First-principles data

CaZn3SeTeS2 (Pmm2) by DFT (r2SCAN) -> volume 25.1 Å³/atom
In2Te (indium telluride) (Cmcm), (100)-plane biaxial strain: +2% by DFT (PBEsol) -> volume 30.2 Å³/atom
CdY3N (cadmium yttrium nitride) (Pmmm) by hybrid DFT (HSE06) -> volume 22.8 Å³/atom
chalcopyrite ZnSnP2 (I-42d), (001)-plane biaxial strain: +2% by PET-OMat-S+D3(BJ) (machine-learned potential) -> volume 22.8 Å³/atom
CaGa2Sb2O7 (R32) by DFT (PBEsol) -> volume 15.7 Å³/atom
Sb2SnSe5 (P1), (001)-plane biaxial strain: -2.4% by rVV10 -> volume 32.4 Å³/atom
Ir3Pt intermetallic (P4/mmm) by BEEF-vdW -> volume 15.0 Å³/atom
Ba3SrGe2Se8 (Pm) by DFT (r2SCAN) -> volume 31.0 Å³/atom
SrCuSF (P4/nmm) by optB88-vdW -> volume 17.0 Å³/atom [measured: volume 16.94 Å³/atom (diffraction)]
La2Ni2AsSb (Amm2) by DFT (PBEsol) -> volume 21.5 Å³/atom
LaBiO2Te (I4mm) by SCAN+rVV10 -> volume 21.0 Å³/atom
Be3ZnSeTe3 (R3m) by DFT (PBEsol) -> volume 22.2 Å³/atom
ZrSe2 (P21/m) by HSEsol -> volume 22.6 Å³/atom
Cs2AcLaSe4 (P2/m) by rev-vdW-DF2 -> volume 36.9 Å³/atom
Ti5MoAl2C4 (titanium molybdenum aluminum carbide) (P-3m1) by r2SCAN+rVV10 -> volume 12.6 Å³/atom
Cs2O8IBr (I-4m2) by DFT-LDA -> volume 18.3 Å³/atom
Al4SnAs2Se (I-42m) by DFT (PBEsol) (remark: doubtful: two programs disagree under PBEsol) -> volume 24.7 Å³/atom
WCo3In2 intermetallic (P4/mmm) by PET-OMat-S (machine-learned potential) -> volume 14.6 Å³/atom
Sc2GeSe4 (C2/m) by DFT-LDA -> volume 23.0 Å³/atom
Ga3In2As4Sb (Imm2) by DFT (PBEsol) -> volume 26.0 Å³/atom
Cu3Sn intermetallic (Pm-3m) by rev-vdW-DF2 -> volume 14.4 Å³/atom [measured: Cu3Sn (Cmcm): volume 14.28 Å³/atom (293 K, diffraction)]
La2MnO4 (lanthanum manganese oxide) (I4/mmm), under 16 GPa pressure by MACE-MPA-0 (machine-learned potential) (remark: doubtful: it relaxed to a cell whose proportions differ from the given one's by over 8%) -> volume 13.6 Å³/atom
L12 VRh3 by DFT (r2SCAN) -> volume 13.4 Å³/atom [measured: volume 13.66 Å³/atom (diffraction)]
BaAlGaB2O7 (R3) by PET-OMat-S (machine-learned potential) -> volume 15.7 Å³/atom